## tetragonal InAl2BN4 [No. 111], (001) in-plane biaxial strain of +2%
HSE03 results
computed energy band gap: 2.85 eV

## tetragonal Sr2Mn2OTe2F2 [No. 139], uniaxial [110] strain of -0.5%
HSE results
computed energy band gap: 2.37 eV

## rhombohedral LaAuO2 [No. 166], (0001) in-plane biaxial strain of +1%
DD-r2SCANH results
computed energy band gap: 4.36 eV

## trigonal AlBN2 [No. 156], at 6 GPa
HSE results
computed energy band gap: 5.63 eV

## monoclinic HgAl2PbCl4 [No. 12]
r²SCAN results
computed energy band gap: 0.00 eV

## ferroelectric LiTaO3 [R3c], -0.8% biaxial strain in the (10-10) plane
evGW0@r2SCAN results
computed energy band gap: 5.93 eV
observed: unstrained LiTaO3 (R3c): band gap 4.5 eV (UV absorption edge)

## MgSc2HfN4 [P2/m], +2% uniaxial strain along [100]
r²SCAN results
remark: doubtful: the gap is so narrow that the bands may be crossed or inverted
computed energy band gap: 0.11 eV

## trigonal MgAgInSn [No. 156]
SOGGA results
computed energy band gap: 0.00 eV

## orthorhombic AgCNTe [No. 58]
HSE results
computed energy band gap: 2.83 eV

## tetragonal LaZrZnCd [No. 139]
r²SCAN results
computed energy band gap: 0.00 eV

## hexagonal ZnTiO3, uniaxial [0001] strain of +1.5%
GGA-PBEsol results
computed energy band gap: 3.05 eV
observed: unstrained ZnTiO3 (R-3): band gap 3.06 eV

## cubic RbGaH4 [No. 216]
GAM results
computed energy band gap: 4.52 eV

## rhombohedral InScO3 [No. 161]
HSE results
computed energy band gap: 4.40 eV

## monoclinic H2MgO2 [No. 8]
mTASK results
computed energy band gap: 7.80 eV

## Sc2TiRh3 [P4/mmm]
HSE results
computed energy band gap: 0.00 eV

## tetragonal Mo2RhNi [No. 139]
HSE results
computed energy band gap: 0.00 eV

## CsK2Br3 [P-3m1]
DFT-LDA results
computed energy band gap: 3.92 eV

## orthorhombic CaGeF4 [No. 38]
WC results
computed energy band gap: 3.87 eV

## monoclinic InAl4Sb5 [No. 8]
PBEsol+D3(BJ) results
computed energy band gap: 1.01 eV

## tetragonal BaCaSe2 [No. 123]
TPSSh results
computed energy band gap: 2.69 eV

## GaBr2I [P63/mmc]
GGA-PBEsol results
computed energy band gap: 0.79 eV

## monoclinic Cd3SbBr2Cl [No. 6]
GW (G0W0@r2SCAN) results
computed energy band gap: 1.75 eV

## rhombohedral Pd3O8 [No. 148]
r²SCAN results
computed energy band gap: 0.00 eV

## AsF4 [P1]
DD-r2SCANH+SOC results
computed energy band gap: 8.93 eV

## cubic Na3TeF [No. 221], uniaxial [111] strain of +1.2%
SCAN0 results
computed energy band gap: 4.26 eV

## Cu3Au-type TiIr3
HSE results
computed energy band gap: 0.00 eV

## RbMgAs [P4/nmm]
HSE results
computed energy band gap: 1.80 eV

## LaMg2Ag4 [I4/mmm]
HSE12s results
computed energy band gap: 0.00 eV

## rhombohedral Pb5S3Se2 [No. 166], uniaxial [0001] strain of -3%
r2SCAN+rVV10 results
computed energy band gap: 0.27 eV

## quaternary Heusler MnFeCoSi
GGA-PBEsol results
computed energy band gap: 0.00 eV

## orthorhombic GeO2 [No. 33]
DFT-LDA results
computed energy band gap: 3.62 eV
observed: GeO2 (rutile, P42/mnm): band gap 4.68 eV

## Cd6SeS3Te2 [C2], +2.4% shear strain between [100] and [010]
CAM-B3LYP results
computed energy band gap: 4.07 eV